DFT results

Task: estimate the r²SCAN result for a (011)-oriented ZrAsSe surface (space group Immm, #71).
Answer: surface energy 0.48 J/m^2

Task: estimate the r²SCAN result for vanadium manganese silicide (V2MnSi6) (space group C222, #21).
Answer: lowest antisite pair formation energy 0.20 eV

Q: What does r²SCAN+rVV10 give for ZrTeS (space group P3m1, #156)?
A: The formation enthalpy is -1.42 eV per atom.

Task: estimate the r²SCAN result for FeCoB (space group Ima2).
Answer: crystallographic density D_x 7.85 g/cm3, energy above the lowest-energy combination of other phases 22 meV/atom, E_coh per atom 5.43 eV per atom and electronic density of states at the Fermi level N(E_F) 0.49 per eV per atom

Q: What does r²SCAN give for interstitial N in CaMg4Au2 intermetallic (space group P42/mnm, #136)?
A: The N binding energy (one added atom) is 0.28 eV, the volume change on inserting one N atom is 4.3 Å3 and the N-induced change in net cell magnetic moment (one atom added) is 0.00 μB.

Q: What does r²SCAN give for a neutral vacancy on the Zn sublattice in Sc2Ag2Zn15 intermetallic (space group R-3m, #166) (Zn-rich)?
A: The E_form is 0.75 eV.

Task: estimate the r²SCAN+rVV10 result for TlGe3SbTe5 (space group R3m).
Answer: formation enthalpy -0.11 eV per atom

Task: estimate the r²SCAN+rVV10 result for Ca2Hg intermetallic (space group Pnma, #62).
Answer: elongation of the equilibrium morphology 1.04, flatness of the equilibrium crystal habit 1.041, largest {hkl} Wulff area fraction 24 %, area-weighted mean surface energy from the Wulff construction 0.73 J/m^2, energy of formation of a 5 nm nanocrystal -0.276 eV per atom and sphericity Ψ of the equilibrium particle shape 0.96

Q: What does r²SCAN give for the (001) facet of gallium zirconium sulfide (GaZr3S3) (space group P21/m, #11)?
A: The surface energy is 0.41 J/m^2.

Q: What does r²SCAN give for the (11-20) surface of MgPtCd (space group P63/mmc)?
A: The WF is 4.14 eV.

Task: estimate the r²SCAN result for the (013) facet of TiW3 intermetallic (space group Immm, #71).
Answer: WF 3.99 eV

Q: What does r²SCAN give for MnFe14Ga intermetallic (space group Pm-3m, #221)?
A: The net magnetic moment μ is 2.50 μB/atom.

Task: estimate the r²SCAN+rVV10 result for niobium nitride (Nb3N2) (space group Immm, #71).
Answer: bulk modulus 282 GPa

Task: estimate the r²SCAN result for the (20-21) facet of Ti6ZnGa intermetallic (space group P-6m2, #187).
Answer: surface energy 1.86 J/m^2

Task: estimate the r²SCAN+rVV10 result for a (111)-oriented half-Heusler hafnium nickel stannide surface (space group F-43m, #216) (remark: from the mean of two faces 0.8 eV apart; about 0.5 eV more on a face of like energy).
Answer: semilocal electron affinity χ = E_vac − E_C 3.64 eV and semilocal ionization energy 4.15 eV

Task: estimate the r²SCAN result for ordered Ba0.5Ca0.5Sn (space group Cmcm, #63).
Answer: formation enthalpy -0.76 eV per atom

Q: What does r²SCAN give for Ti12Ga8N3 (space group R32) (no spin)?
A: The crystallographic density D_x is 6.09 g/cm3, the E_coh per atom is 4.92 eV per atom and the electronic density of states at the Fermi level N(E_F) is 0.701 per eV per atom.

Task: estimate the r²SCAN result for EuMn2B6 (space group Immm).
Answer: net magnetic moment μ 0.00 μB/atom

Q: What does r²SCAN+D4 give for As2TeSe6 (space group C2/m, #12)?
A: The formation enthalpy is 0.01 eV per atom.

Task: estimate the r²SCAN result for ordered Ba0.5Sr0.5O2 (space group C2/m, #12).
Answer: cell volume per atom 15.6 A^3/atom

Task: estimate the r²SCAN result for lanthanum platinum silicide (La3Pt2Si3) (space group Cmcm, #63).
Answer: crystallographic density D_x 7.93 g/cm3, energy above the lowest-energy combination of other phases 20 meV/atom, E_coh per atom 5.77 eV per atom and electronic density of states at the Fermi level N(E_F) 0.37 per eV per atom

Q: What does r²SCAN with spin-orbit coupling give for AgIn3As2S2 (space group P-4m2, #115)?
A: The VB-edge spin splitting Δ_v from r2SCAN is 0.000 meV, the linear spin-splitting coefficient at the valence band maximum (r2SCAN) is 0.25 eV Å, the Rashba-like share of the spin pattern at the top of the valence band (r2SCAN meta-GGA) is 0.00 %, the CBM spin splitting (r2SCAN) is 0.000 meV and the r²SCAN linear spin-splitting constant α_CBM is 0.30 eV Å.

Q: What does r²SCAN give for Ti2CO (space group I41/amd, #141)?
A: The crystallographic density D_x is 5.16 g/cm3, the energy above the lowest-energy combination of other phases is 25 meV/atom, the E_coh per atom is 6.89 eV per atom and the electronic density of states at the Fermi level N(E_F) is 0.38 per eV per atom.

Task: estimate the HSE result for Sr12YCu12Sc11Se36 (space group C2/m).
Answer: calculated band gap 1.58 eV

Task: estimate the r²SCAN result for a (001)-oriented Y4P3Se surface (space group I4/mmm, #139) (remark: on the YP side of (001), next to P and Y).
Answer: r2SCAN H2* dissociation barrier 1.65 eV, r2SCAN H2(g) dissociative chemisorption barrier 1.487 eV, r²SCAN co-adsorption energy of adjacent H2 fragments 1.41 eV and r2SCAN transition-state energy for H2 dissociation 1.49 eV

Q: What does r²SCAN give for CuSn2 intermetallic (space group Fm-3m, #225)?
A: The crystallographic density D_x is 7.53 g/cm3, the energy above the lowest-energy combination of other phases is 92 meV/atom, the E_coh per atom is 3.38 eV per atom and the electronic density of states at the Fermi level N(E_F) is 0.36 per eV per atom.

Q: What does r²SCAN give for a (100)-oriented ordered Mg0.125Cd0.875BeSi2As4 surface (space group I-4, #82)?
A: The surface energy is 0.75 J/m^2.

Q: What does HSE give for barium tin oxide (Ba3SnO5) (space group P4/ncc, #130)?
A: The calculated lowest direct bandgap is 3.39 eV and the crystallographic density D_x is 5.66 g/cm3.

Q: What does r²SCAN give for Fe2Ga3 (space group P-3m1)?
A: The crystallographic density D_x is 7.24 g/cm3, the energy above the lowest-energy combination of other phases is 9 meV/atom, the E_coh per atom is 3.67 eV per atom and the electronic density of states at the Fermi level N(E_F) is 0.30 per eV per atom.

Q: What does r²SCAN give for Ta2Ru3Cd (space group P4/mmm)?
A: The formation enthalpy is -0.37 eV per atom.

Task: estimate the optB86b-vdW result for SmSI (space group R-3m).
Answer: cell volume per atom 32.5 A^3/atom
Experimentally, it has a volume of 32.46 Å³/atom (diffraction).

Q: What does r²SCAN give for ZnBeSi2N4 (space group I-4, #82)?
A: The hole polaron level above the VBM is 0.63 eV and the STH binding energy is 0.19 eV.